Simulation summary

Q: What does HSE06 give for AlGeO3 in P-31m, No. 162?
A: The calculated band gap is 5.03 eV.

Q: What does PBEsol give for a neutral P self-interstitial in alpha-WP2 (36-atom simulation cell)?
A: The density of states within about 0.4 eV of the Fermi level is 0.302 states/eV per atom.

Task: estimate the PET-OMat-S (machine-learned potential) result for Mn2MoWPt2Ni2 in Fmmm.
Answer: volume 13.4 Å³ per atom

Task: estimate the PET-MAD-S 1.6 (machine-learned potential) result for Pt2GeBi in Pbcm.
Answer: lowest optical phonon at the zone centre (negative if imaginary) 36.59 cm⁻¹

Task: estimate the HSE06 result for Si substituting for Al (3-fold site) in La3Al2I2 in P-1 (1 in 8).
Answer: density of states within about 0.4 eV of the Fermi level 0.468 states/eV per atom

Q: What does PET-MAD-S 1.6 (machine-learned potential) give for the ZnBi2F8(0 1 0) surface in C2/m, No. 12 (7.3 Å thick layer)?
A: The surface energy is 0.47 J/m².

Task: estimate the r²SCAN result for the TaWC2(11-20) surface in P-6m2, No. 187 (4.4 Å thick layer).
Answer: surface energy 3.39 J/m²

Q: What does HSE06+D3 give for a sheet of InTe in R-3m (2 layers)?
A: The mean distance to the nearest neighbour is 2.814 Å, the height between the outermost atoms is 14.55 Å and the mean spacing of the layers is 9.046 Å.

Q: What does r²SCAN give for a N-on-O substitution in ordered Ga0.5Al0.5O in R-3m, No. 166 (1 in every 14 substituted)?
A: The lattice constant a is 2.824 Å, the lattice constant c is 18.02 Å, the mean distance from the doped site to its 4 nearest neighbours is 1.896 Å and the change in volume per atom is 0.637 %.

Task: estimate the HSE06 result for the Ba2Se3(0 1 0) surface in P-1, No. 2 (9.8 Å thick layer).
Answer: calculated smallest direct gap 2.850 eV

Task: estimate the PBEsol result for an Ag-on-Mn substitution (11-fold site) in Mn2Ge in P6_3/mmc, No. 194 (dopant: Ag, 25%) (remark: doubtful).
Answer: density of states within about 0.4 eV of the Fermi level 0.781 states/eV per atom, spin polarisation near the Fermi level -0.78 %, net spin moment of the cell 3.876 μB and largest spin moment on one atom 3.007 μB

In experiments on LaCoPO (P4/nmm), the ordered moment is 0.295 μB (powder, for Co, dc magnetisation in the ferromagnetic phase).
Task: estimate the HSE12s result for LaCoPO in P4/nmm, No. 129.
Answer: largest spin moment on one atom 0.876 μB